Computed values

Cs$_{2}$HPbSb(010) surface (P2$_{1}$/m), 7.0 Å slab; DFT (PBEsol); surface energy 0.27 J/m²
Au$_{2}$BiIn (Pm), V$_{Bi}^{0}$, 24 atoms per supercell; r2SCAN meta-GGA; density of states within about 0.4 eV of the Fermi level 0.382 states/eV per atom
AlPd$_{3}$Sc$_{2}$ (P$\bar{3}$m1), V$_{Pd}^{0}$ (next to 1 Al, 6 Pd and 7 Sc), 48 atoms per supercell; r²SCAN+SOC; density of states within about 0.4 eV of the Fermi level 0.544 states/eV per atom
AgPt$_{3}$(11$\bar{2}$0) surface (R$\bar{3}$m), 5.5 Å slab; HSE06 hybrid DFT (remark: doubtful: it includes the strain energy of another functional's geometry); surface energy 1.85 J/m²
NiCl$_{2}$ (nickel chloride) (P6$_{3}$mc), two-dimensional (2D) nanosheet, 2-layer-thick film; evGW0@r²SCAN; calculated band gap 6.68 eV; vs observed: bulk NiCl2 (R-3m): band gap 4.7 eV (single crystal, 100 K, photoconductivity)
Ga$_{2}$MgN$_{4}$Sn (I$\bar{4}$2m), In$_{Sn}$, substituted fraction x = 1/4; r²SCAN+D3(BJ) (remark: doubtful: it includes the strain energy of another functional's geometry); substitution energy 1.76 eV
PdSe$_{3}$Sn (P2$_{1}$/m), two-dimensional (2D) nanosheet, 1-layer-thick film; v2-sregTM; calculated band gap 0.00 eV
Cd2ZnS3 (Pmn21); PET-OMat-S (machine-learned potential); volume 24.0 Å³ per atom